First-principles data

According to RPA@r2SCAN, cubic perovskite BaCrO$_{3}$ [Pm-3m] (remark: not the ground state) has a formation energy per atom of -2.52 eV per atom.
According to DFT (PBEsol), rhombohedral ZnIn$_{2}$TiO$_{6}$ [R3] has a total (electronic + ionic) dielectric constant of 21.4.
According to DFT (PBEsol), K2SrPb2Se4 [C2/m] (remark: doubtful) has a total (electronic + ionic) dielectric constant of 14.5.
At the HSE06 hybrid DFT level, cubic BaCuIn$_{3}$ [Pm-3m] shows a volume per atom of 28.4 Å³ per atom.
At the DFT (PBEsol) level, monoclinic CdSnGeZnO$_{4}$ [Pm] (remark: doubtful) shows a total (electronic + ionic) dielectric constant of 22.4.
At the SevenNet-0 (machine-learned potential) level, tetragonal NbNi$_{2}$Al [P4/mmm] shows a formation energy per atom of -0.44 eV per atom.
According to DFT (PBEsol), rhombohedral Al$_{5}$N$_{2}$P$_{2}$As [R3m] has a volume per atom of 16.5 Å³ per atom.
According to GAM, tetragonal Bi$_{2}$O$_{2}$Se [I4/mmm] (-0.5% [100] uniaxial strain) has a strain energy of 0.196 meV/atom and an axial stress under uniaxial loading (tensile positive) of -0.530 GPa.
According to r2SCAN meta-GGA, rhombohedral NiPd$_{2}$Pt$_{3}$Sb$_{6}$ [R-3] has a DOS within ~0.4 eV of E$_{F}$ of 0.487 states/eV per atom, a max. Γ phonon freq. (computed cell) of 200.6 1/cm and a formation energy referenced to the P-3m1 phases of NiPtSb$_{2}$ and PdPtSb$_{2}$ of 12.58 meV/atom.
At the DFT-LDA level, orthorhombic Cr$_{2}$Sn$_{3}$Ge [Amm2] shows a DOS within ~0.4 eV of E$_{F}$ of 0.640 states/eV per atom.
At the vdW-DF-cx level, orthorhombic Ti$_{4}$C$_{3}$ [Cmmm] (remark: doubtful: it includes the strain energy of another functional's geometry) shows a formation energy per atom of -0.88 eV per atom.
According to DFT-LDA, tetragonal BeOsGe [I4mm] (remark: doubtful) has a directional harmonic mean hole mass ⟨1/m$_{h}$*⟩⁻¹ of 0.179 m0.
According to HSE06 hybrid DFT, monoclinic Sr$_{2}$CrNbO$_{6}$ [C2/m] (under an applied pressure of 6 GPa) (remark: not the ground state; without LO-TO splitting) has a highest Γ-point phonon frequency of 890 1/cm.
At the PET-OMat-S (machine-learned potential) level, tetragonal Ga$_{2}$PSb [I-42d] shows a formation energy per atom of -0.25 eV per atom.
According to GW (G0W0@r2SCAN), trigonal RbPbTlBr$_{6}$ [P312] ((11-20)-plane biaxial strain: +0.75%) has a computed smallest valence-to-conduction band gap at the same k-point of 3.630 eV.
At the r2SCAN meta-GGA level, BaSrF4 [P4/mmm] (remark: doubtful) shows a directional harmonic mean hole mass ⟨1/m$_{h}$*⟩⁻¹ of 3.025 m0.
According to PET-OMat-S (machine-learned potential), Er2SbSe [R-3m] has a VRH shear modulus G of 33.85 GPa, a Hill-averaged Young's modulus of 86.65 GPa, a stiffness matrix element C11 of 108.0 GPa, a stiffness matrix element C12 of 35.08 GPa, a stiffness matrix element C13 of 52.83 GPa and a stiffness matrix element C33 of 93.35 GPa.
According to N12, trigonal In$_{2}$AlN$_{3}$ [P3m1] (-1.5% [0001] uniaxial strain) has a volume per atom of 13.5 Å³ per atom.
At the non-SCC DFTB (tight binding) level, cubic BN [F-43m] (-2.4% [001] uniaxial strain) shows a strain energy of 7.270 meV/atom and an axial stress under uniaxial loading (tensile positive) of -15.38 GPa.
At the DFT (PBEsol) level, tetragonal ZrTi$_{2}$NbN$_{4}$ [P4/mmm] shows a stiffness matrix element C33 of 631.4 GPa, a stiffness matrix element C44 of 130.9 GPa, a VRH Poisson's ratio of 0.251, an aggregate compressional wave velocity V$_{P}$ of 8.823 km/s, an aggregate shear-wave velocity V$_{S}$ of 5.090 km/s and a Debye temperature from elastic constants of 772.5 K.
At the MACE-MPA-0 (machine-learned potential) level, MgCd2ZnO4 [Pm] shows a VRH shear modulus G of 27.90 GPa, a Hill-averaged Young's modulus of 76.73 GPa, a VRH Poisson's ratio of 0.375, an aggregate compressional wave velocity V$_{P}$ of 5.075 km/s, an aggregate shear-wave velocity V$_{S}$ of 2.268 km/s and a Debye temperature from elastic constants of 312.5 K.
At the DFT-LDA level, rhombohedral Sc$_{4}$S [R-3m] shows a DOS within ~0.2 eV of E$_{F}$ of 1.421 states/eV per atom.
According to HSE06 hybrid DFT, HfMo₂Te₈W [#5] has a computed band gap of 0.00 eV.
According to DD-PBE0, PbS₂Se₂Si [#5] has a computed band gap of 1.25 eV.
According to r2SCAN meta-GGA, trigonal CdBeSSe [P3m1] has a computed smallest valence-to-conduction band gap at the same k-point of 1.344 eV.
At the DFT (PBEsol) level, monoclinic Y$_{2}$Ag$_{2}$Se$_{3}$S [Cm] (under an applied pressure of 6 GPa) (remark: without LO-TO splitting) shows a highest Γ-point phonon frequency of 307 1/cm.
According to HSE06 hybrid DFT, monoclinic MoAsP [C2/m] has a computed band gap of 0.00 eV.
At the PET-OMat-S (machine-learned potential) level, rhombohedral TaWMoAs$_{3}$ [R3] shows a minimum optical phonon frequency ω$_{min}$ at the Γ point (imaginary modes negative) of 117.6 1/cm.
According to PET-OMat-S (machine-learned potential), hexagonal AlN [P6$_{3}$/mmc] has a volume per atom of 8.6 Å³ per atom. Experiment gives AlN (P63mc) a volume of 10.43 Å³/atom (diffraction).
According to HSE06 hybrid DFT, cubic Li$_{3}$N [Pm-3m] (-2% [001] uniaxial strain) has a computed smallest valence-to-conduction band gap at the same k-point of 2.559 eV.
According to r2SCAN meta-GGA, trigonal MgScTi [P3m1] (fixed MgScZr cell) has a mean nearest-neighbour distance of 3.078 angstrom and a Ti-site bond length averaged over the 12 nearest neighbours of 3.169 angstrom.
According to HSE12s, tetragonal Ta$_{8}$Hg [I4/mmm] has a DOS within ~0.2 eV of E$_{F}$ of 0.634 states/eV per atom.